DFT results

When ZnIn₂PbO₆ [P6̄m2] is calculated with r²SCAN, the V/N is 13.2 Å³/atom. We ran rigid-ion Morse (force field) on zirconium oxide [P4₂/nmc] (+3.6% uniaxial strain along [110], other dimensions held) (remark: doubtful) and found that its strain-induced change in total energy is 28.18 meV atom⁻¹ and its uniaxial stress (tension positive) is 22.14 GPa. Experimentally, Si3N4 (amorphous) has an electron mass of 0.5 m_e (film, approximate value). When gamma-trisilicon tetranitride [Fd3̄m] is calculated with PBEsol, the m_e* is 0.38 m0. When LiNiO2 [C2/m] (+4.5% biaxial strain in the (100) plane) is calculated with WC, the electronic density of states near the Fermi level (within about 0.2 eV) is 0.583 states/eV per atom, the average Fermi velocity is 1.648 10⁵ m/s, the DOS spin polarization near E_F is 99.97 % and the maximum local spin moment is 0.774 μB. We ran PBEsol on zirconium orthogermanate [P4̄2₁m] and found that its D_calc is 5.703 g/cm³, its mean nearest-neighbor separation is 1.936 Å, its unit cell dimension a is 4.631 Å, its c-axis length is 6.188 Å and its average of the 6 shortest interatomic distances from the Zr site is 2.086 Å. When NbRu₂IrO₈ [Cmm2] (-1% uniaxial strain along [001]) is calculated with SevenNet-l3i5 (machine-learned potential), the V/N is 11.2 Å³/atom. We ran PW91 on Na3LiI4 [P-43m] and found that its lowest optical-branch frequency at the BZ center (negative for an imaginary mode) is -27.85 cm-1. In experiments on TeO2 (P42/mnm), the volume is 14.50 Å³/atom (diffraction). We ran PET-OMat-S (machine-learned potential) on TeO2 [P42/mnm] and found that its V/N is 14.8 Å³/atom. When BaTiO3 (tetragonal, P4mm) at ambient pressure is measured, the size of the birefringence is 0.073 (single crystal, 293 K, average of four crystals, optically negative). When tetragonal barium titanium oxide (at 4 GPa) is calculated with PBEsol (remark: doubtful), the lowest optical-branch frequency at the BZ center (negative for an imaginary mode) is -77.23 cm-1 and the optical birefringence (extraordinary minus ordinary) is -0.074. We ran PBE on TiTaNbCo9 [P4mm] (+2% biaxial strain in the (001) plane) and found that its electronic density of states near the Fermi level (within about 0.4 eV) is 1.243 states/eV per atom, its strain-induced change in total energy is 9.875 meV atom⁻¹ and its avg. in-plane stress (+ = tension) is 6.513 GPa. When AgInCl₄ [C2/m] (+1.5% biaxial strain in the (100) plane) is calculated with PET-OMAD-S+D3(BJ) (machine-learned potential), the strain-induced change in total energy is 2.132 meV atom⁻¹ and the avg. in-plane stress (+ = tension) is 0.945 GPa. We ran PBE on Ga₄Al₂P₃Bi₃ [P4̄m2] and found that its V/N is 26.5 Å³/atom. We ran PBE on a nanosheet of WSeTe (+3% uniaxial strain along a shortest lattice vector) and found that its unit cell dimension a is 3.462 Å, its unit-cell parameter b is 6.229 Å, its mean nearest-neighbor separation is 2.641 Å, its thickness between the outermost atoms is 3.749 Å, its d_min(Te–first shell) is 2.845 Å and its maximum first-shell Te–neighbour separation r_max is 2.852 Å. When In₄AlP₅ [R3m] (-1% biaxial strain in the (0001) plane) is calculated with PBE, the unit cell dimension a is 4.104 Å, the c-axis length is 51.11 Å, the D_calc is 4.285 g/cm³, the mean nearest-neighbor separation is 2.501 Å, the d_min(In–first shell) is 2.541 Å and the maximum first-shell In–neighbour separation r_max is 2.587 Å. We ran SevenNet-0 (machine-learned potential) on ScB₂N₃ [Cm] (+1.5% biaxial strain in the (001) plane) and found that its V/N is 8.8 Å³/atom. When Cd₂ZnSe₃ [I4̄m2] (+2% biaxial strain in the (001) plane) is calculated with r²SCAN, the m_e* is 0.10 m0.